Task: estimate the DFT (PBEsol) result for AsCHfZr (P3m1).
Answer: elastic stiffness coefficient c13 141.2 GPa, elastic stiffness coefficient c33 227.2 GPa, elastic stiffness coefficient c44 45.34 GPa, direction-averaged Drude plasma frequency 3.587 eV, in-plane Drude plasma frequency 3.999 eV and free-carrier plasma energy in the c direction 2.574 eV

Task: estimate the DFT (PBEsol) result for Co2MoRu (P4/mmm).
Answer: elastic stiffness coefficient c13 206.9 GPa, elastic stiffness coefficient c33 469.6 GPa, elastic stiffness coefficient c44 218.6 GPa, direction-averaged Drude plasma frequency 5.104 eV, in-plane Drude plasma frequency 4.697 eV and free-carrier plasma energy in the c direction 5.833 eV

Task: estimate the DFT (PBEsol) result for TaVW2 (P4/mmm).
Answer: elastic stiffness coefficient c13 193.5 GPa, elastic stiffness coefficient c33 399.3 GPa, elastic stiffness coefficient c44 73.41 GPa, direction-averaged Drude plasma frequency 7.818 eV, in-plane Drude plasma frequency 7.802 eV and free-carrier plasma energy in the c direction 7.850 eV

Q: What does DFT (r2SCAN) give for CuIr (P4/mmm)?
A: The elastic stiffness coefficient c13 is 220.1 GPa, the elastic stiffness coefficient c33 is 257.8 GPa, the elastic stiffness coefficient c44 is 114.5 GPa, the Poisson's ratio (Voigt–Reuss–Hill average) is 0.359, the longitudinal sound speed in the polycrystalline material is 4.675 km s⁻¹ and the polycrystalline shear wave velocity is 2.193 km s⁻¹.

Q: What does DFT (PBEsol) give for anti-NiAs-type NNb?
A: The elastic stiffness coefficient c13 is 181.8 GPa, the elastic stiffness coefficient c33 is 660.7 GPa, the elastic stiffness coefficient c44 is 212.8 GPa, the Poisson's ratio (Voigt–Reuss–Hill average) is 0.246, the longitudinal sound speed in the polycrystalline material is 8.546 km s⁻¹ and the polycrystalline shear wave velocity is 4.963 km s⁻¹.
In experiments on NNb (hexagonal epsilon-NNb, P63/mmc), the Poisson's ratio is 0.272 (ceramic, 300 K, ultrasonic interferometry), the longitudinal speed of sound is 8.77 km/s (ceramic, 300 K, ultrasonic interferometry) and the transverse speed of sound is 4.91 km/s (ceramic, 300 K, ultrasonic interferometry).

Task: estimate the DFT (PBEsol) result for BiLiSe2 (R-3m).
Answer: elastic stiffness coefficient c13 24.80 GPa, elastic stiffness coefficient c33 60.75 GPa, elastic stiffness coefficient c44 23.54 GPa, Poisson's ratio (Voigt–Reuss–Hill average) 0.252, longitudinal sound speed in the polycrystalline material 3.365 km s⁻¹ and polycrystalline shear wave velocity 1.938 km s⁻¹

Task: estimate the DFT (PBE) result for Mo2Ti (I4/mmm).
Answer: elastic stiffness coefficient c13 118.8 GPa, elastic stiffness coefficient c33 316.3 GPa, elastic stiffness coefficient c44 67.40 GPa, Poisson's ratio (Voigt–Reuss–Hill average) 0.306, longitudinal sound speed in the polycrystalline material 6.083 km s⁻¹ and polycrystalline shear wave velocity 3.217 km s⁻¹

Q: What does DFT (r2SCAN) give for Lu (P63/mmc)?
A: The elastic stiffness coefficient c13 is 19.92 GPa, the elastic stiffness coefficient c33 is 90.31 GPa, the elastic stiffness coefficient c44 is 26.97 GPa, the direction-averaged Drude plasma frequency is 4.109 eV, the in-plane Drude plasma frequency is 3.423 eV and the free-carrier plasma energy in the c direction is 5.217 eV.
When it is measured, the C13 is 28 GPa (hcp, single crystal, 300 K), the C33 is 80.9 GPa (295 K, measured values compiled by Hearmon) and the C44 is 26.79 GPa (hcp, single crystal, 300 K, adiabatic).

Q: What does DFT (PBEsol) give for NiRu (P4/mmm)?
A: The elastic stiffness coefficient c13 is 227.3 GPa, the elastic stiffness coefficient c33 is 372.4 GPa, the elastic stiffness coefficient c44 is 195.5 GPa, the Poisson's ratio (Voigt–Reuss–Hill average) is 0.300, the longitudinal sound speed in the polycrystalline material is 6.462 km s⁻¹ and the polycrystalline shear wave velocity is 3.457 km s⁻¹.

Task: estimate the DFT (PBE) result for hcp Hf.
Answer: elastic stiffness coefficient c13 68.31 GPa, elastic stiffness coefficient c33 197.7 GPa, elastic stiffness coefficient c44 54.07 GPa, Poisson's ratio (Voigt–Reuss–Hill average) 0.280, longitudinal sound speed in the polycrystalline material 3.746 km s⁻¹ and polycrystalline shear wave velocity 2.071 km s⁻¹
Measurements on it find a C13 of 66.1 GPa (single crystal, 298 K), a C33 of 197 GPa (hcp, single crystal), a C44 of 55.7 GPa (single crystal, 300 K), a Poisson's ratio of 0.26 (293 K), a longitudinal speed of sound of 3671 m/s, or 3.671 km/s (hcp, 293 K) and a transverse speed of sound of 2000 m/s (hcp).

Task: estimate the DFT (PBEsol) result for AlInP2 (P3m1) (-0.8% biaxial strain in the (0001) plane).
Answer: elastic stiffness coefficient c13 43.55 GPa, elastic stiffness coefficient c33 158.5 GPa, elastic stiffness coefficient c44 29.68 GPa, energy difference ΔE with respect to the unstrained lattice 1.485 meV atom⁻¹, half-trace of the in-plane stress tensor (compression negative) -1.314 GPa and Poisson's ratio (Voigt–Reuss–Hill average) 0.298

Task: estimate the DFT (r2SCAN) result for BCZr2 (P-3m1).
Answer: elastic stiffness coefficient c13 148.1 GPa, elastic stiffness coefficient c33 283.9 GPa, elastic stiffness coefficient c44 163.8 GPa, direction-averaged Drude plasma frequency 4.935 eV, in-plane Drude plasma frequency 3.871 eV and free-carrier plasma energy in the c direction 6.565 eV

Task: estimate the DFT (PBEsol) result for CuAu-ordered GaAlN2 (P-4m2) (+1.6% biaxial strain in the (001) plane).
Answer: elastic stiffness coefficient c13 146.5 GPa, elastic stiffness coefficient c33 243.0 GPa, elastic stiffness coefficient c44 161.9 GPa, energy difference ΔE with respect to the unstrained lattice 4.349 meV atom⁻¹, half-trace of the in-plane stress tensor (compression negative) 3.969 GPa and Poisson's ratio (Voigt–Reuss–Hill average) 0.250

Q: What does DFT (PBEsol) give for BGaPSb (P3m1)?
A: The elastic stiffness coefficient c13 is 26.51 GPa, the elastic stiffness coefficient c33 is 235.3 GPa, the elastic stiffness coefficient c44 is 47.28 GPa, the Poisson's ratio (Voigt–Reuss–Hill average) is 0.213, the Vickers hardness (empirical model) is 9.830 GPa and the longitudinal sound speed in the polycrystalline material is 5.915 km s⁻¹.

Task: estimate the DFT (PBEsol) result for TaMo2 (I4/mmm).
Answer: elastic stiffness coefficient c13 165.1 GPa, elastic stiffness coefficient c33 435.9 GPa, elastic stiffness coefficient c44 103.0 GPa, direction-averaged Drude plasma frequency 7.179 eV, in-plane Drude plasma frequency 7.386 eV and free-carrier plasma energy in the c direction 6.746 eV

Task: estimate the DFT (PBEsol) result for Al2BGaN4 (I-4).
Answer: elastic stiffness coefficient c13 175.4 GPa, elastic stiffness coefficient c33 336.3 GPa, elastic stiffness coefficient c44 202.0 GPa, Poisson's ratio (Voigt–Reuss–Hill average) 0.241, Vickers hardness (empirical model) 21.82 GPa and longitudinal sound speed in the polycrystalline material 10.02 km s⁻¹

Task: estimate the DFT (PBEsol) result for AlB2-type B2Sc.
Answer: elastic stiffness coefficient c13 77.27 GPa, elastic stiffness coefficient c33 381.4 GPa, elastic stiffness coefficient c44 194.4 GPa, Poisson's ratio (Voigt–Reuss–Hill average) 0.122, longitudinal sound speed in the polycrystalline material 11.22 km s⁻¹ and polycrystalline shear wave velocity 7.357 km s⁻¹

Q: What does DFT (r2SCAN) give for MoNZr (P3m1)?
A: The elastic stiffness coefficient c13 is 140.2 GPa, the elastic stiffness coefficient c33 is 411.6 GPa, the elastic stiffness coefficient c44 is 85.30 GPa, the direction-averaged Drude plasma frequency is 4.514 eV, the in-plane Drude plasma frequency is 4.385 eV and the free-carrier plasma energy in the c direction is 4.761 eV.

Task: estimate the DFT (PBEsol) result for wurtzite SiGe (P63mc).
Answer: elastic stiffness coefficient c13 28.75 GPa, elastic stiffness coefficient c33 191.3 GPa, elastic stiffness coefficient c44 45.14 GPa, Poisson's ratio (Voigt–Reuss–Hill average) 0.215, Vickers hardness (empirical model) 8.629 GPa and longitudinal sound speed in the polycrystalline material 6.314 km s⁻¹

Q: What does DFT (PBEsol) give for NWZr (P3m1)?
A: The elastic stiffness coefficient c13 is 178.8 GPa, the elastic stiffness coefficient c33 is 439.6 GPa, the elastic stiffness coefficient c44 is 109.4 GPa, the direction-averaged Drude plasma frequency is 4.979 eV, the in-plane Drude plasma frequency is 4.792 eV and the free-carrier plasma energy in the c direction is 5.334 eV.

Task: estimate the DFT (PBEsol) result for TaCo2Al (P4/mmm).
Answer: elastic stiffness coefficient c13 162.9 GPa, elastic stiffness coefficient c33 328.7 GPa, elastic stiffness coefficient c44 125.5 GPa, direction-averaged Drude plasma frequency 5.233 eV, in-plane Drude plasma frequency 5.043 eV and free-carrier plasma energy in the c direction 5.594 eV

Task: estimate the DFT (PBEsol) result for Al2TaTi (I4/mmm).
Answer: elastic stiffness coefficient c13 106.4 GPa, elastic stiffness coefficient c33 210.9 GPa, elastic stiffness coefficient c44 127.2 GPa, direction-averaged Drude plasma frequency 4.983 eV, in-plane Drude plasma frequency 4.902 eV and free-carrier plasma energy in the c direction 5.141 eV

Task: estimate the DFT (PBEsol) result for In2GaAlN4 (P-42m).
Answer: elastic stiffness coefficient c13 133.7 GPa, elastic stiffness coefficient c33 222.7 GPa, elastic stiffness coefficient c44 107.8 GPa, Poisson's ratio (Voigt–Reuss–Hill average) 0.298, Vickers hardness (empirical model) 11.47 GPa and longitudinal sound speed in the polycrystalline material 6.582 km s⁻¹

Task: estimate the DFT-LDA result for C2NbTa (P-3m1).
Answer: elastic stiffness coefficient c13 210.4 GPa, elastic stiffness coefficient c33 660.9 GPa, elastic stiffness coefficient c44 147.8 GPa, Poisson's ratio (Voigt–Reuss–Hill average) 0.268, longitudinal sound speed in the polycrystalline material 7.071 km s⁻¹ and polycrystalline shear wave velocity 3.981 km s⁻¹

Task: estimate the DFT (PBEsol) result for Al2CuRh (P4/mmm).
Answer: elastic stiffness coefficient c13 142.6 GPa, elastic stiffness coefficient c33 204.8 GPa, elastic stiffness coefficient c44 111.2 GPa, Poisson's ratio (Voigt–Reuss–Hill average) 0.308, longitudinal sound speed in the polycrystalline material 6.136 km s⁻¹ and polycrystalline shear wave velocity 3.232 km s⁻¹

Q: What does DFT (PBEsol) give for TiSiC2 (R3m)?
A: The elastic stiffness coefficient c13 is 102.0 GPa, the elastic stiffness coefficient c33 is 372.6 GPa, the elastic stiffness coefficient c44 is 23.51 GPa and the Poisson's ratio (Voigt–Reuss–Hill average) is 0.348.

Task: estimate the DFT (PBEsol) result for AlB2-type NbB2 (P6/mmm) (at 2 GPa).
Answer: elastic stiffness coefficient c13 202.6 GPa, elastic stiffness coefficient c33 474.9 GPa, elastic stiffness coefficient c44 245.9 GPa, Poisson's ratio (Voigt–Reuss–Hill average) 0.209, longitudinal sound speed in the polycrystalline material 9.325 km s⁻¹ and polycrystalline shear wave velocity 5.655 km s⁻¹

Q: What does DFT (PBEsol) give for AlN (at 3 GPa)?
A: The elastic stiffness coefficient c13 is 118.9 GPa, the elastic stiffness coefficient c33 is 366.3 GPa, the elastic stiffness coefficient c44 is 111.7 GPa, the Poisson's ratio (Voigt–Reuss–Hill average) is 0.264, the longitudinal sound speed in the polycrystalline material is 10.64 km s⁻¹ and the polycrystalline shear wave velocity is 6.022 km s⁻¹.
As measured, AlN (P63mc) at ambient pressure has a C13 of 98.9 GPa (single crystal, 300 K), a Poisson's ratio of 0.25 (ceramic, 298 K) and a longitudinal speed of sound of 10.7 km/s (ceramic, density 3.23 g/cm3). As measured, AlN (hexagonal, P63mc) at ambient pressure has a C44 of 118 GPa (single crystal, 298 K). As measured, AlN (wurtzite, P63mc) at ambient pressure has a C33 of 389 GPa (298 K) and a transverse speed of sound of 6333 m/s.

Q: What does DFT (PBEsol) give for AlGaP2 (P-4m2)?
A: The elastic stiffness coefficient c13 is 63.08 GPa, the elastic stiffness coefficient c33 is 131.1 GPa, the elastic stiffness coefficient c44 is 62.86 GPa, the Poisson's ratio (Voigt–Reuss–Hill average) is 0.259, the Vickers hardness (empirical model) is 7.425 GPa and the longitudinal sound speed in the polycrystalline material is 6.829 km s⁻¹.

Q: What does DFT (PBEsol) give for VMoCSi (P3m1)?
A: The elastic stiffness coefficient c13 is 165.9 GPa, the elastic stiffness coefficient c33 is 471.7 GPa, the elastic stiffness coefficient c44 is 176.4 GPa, the direction-averaged Drude plasma frequency is 3.695 eV, the in-plane Drude plasma frequency is 3.794 eV and the free-carrier plasma energy in the c direction is 3.489 eV.

Task: estimate the DFT (PBEsol) result for IrRu (P-3m1).
Answer: elastic stiffness coefficient c13 218.8 GPa, elastic stiffness coefficient c33 710.2 GPa, elastic stiffness coefficient c44 128.5 GPa, Poisson's ratio (Voigt–Reuss–Hill average) 0.291, longitudinal sound speed in the polycrystalline material 5.870 km s⁻¹ and polycrystalline shear wave velocity 3.188 km s⁻¹

Task: estimate the DFT (PBEsol) result for hcp Sc (P63/mmc).
Answer: elastic stiffness coefficient c13 29.97 GPa, elastic stiffness coefficient c33 106.2 GPa, elastic stiffness coefficient c44 32.44 GPa, Poisson's ratio (Voigt–Reuss–Hill average) 0.251, longitudinal sound speed in the polycrystalline material 5.721 km s⁻¹ and polycrystalline shear wave velocity 3.299 km s⁻¹
As measured, it has a C13 of 29.4 GPa (single crystal), a C33 of 106.9 GPa (α, hcp, 300 K), a C44 of 27.7 GPa (295 K, measured values compiled by Hearmon), a Poisson's ratio of 0.279 (hcp, α, 298 K), a longitudinal speed of sound of 5.57 km/s (polycrystal, transducer transit time) and a transverse speed of sound of 3.07 km/s.